crystal & symmetry & case & theory & volume [Å³ per atom] & observed \\
\hline
TiHf$_{2}$Te$_{6}$ & P$\bar{3}$m1 & (0001) in-plane biaxial strain of -2% & r2SCAN+D3(BJ)-ATM & 29.0 & - \\
Co$_{2}$NiFeZr$_{8}$ & P422 & - & PET-OMat-S (machine-learned potential) & 18.6 & - \\
ZnMnSe$_{2}$ & P$\bar{4}$m2 & - & LDA & 20.5 & - \\
Ba2MgS2Cl2 & I4/mmm & - & PBEsol & 26.9 & - \\
AuIrBa$_{2}$N & P4/mmm & - & r2SCAN & 25.1 & - \\
CoCaLiH$_{6}$ & F$\bar{4}$3m & - & PBEsol & 8.3 & - \\
Cu$_{4}$PtBa & P$\bar{6}$m2 & - & PET-OMAD-S (machine-learned potential) & 16.8 & - \\
orthorhombic V$_{2}$O$_{5}$ & Pmmn & (100) in-plane biaxial strain of +1.5% & MS1 & 13.2 & unstrained V2O5 (Pmmn): volume 12.91 Å³/atom (diffraction) \\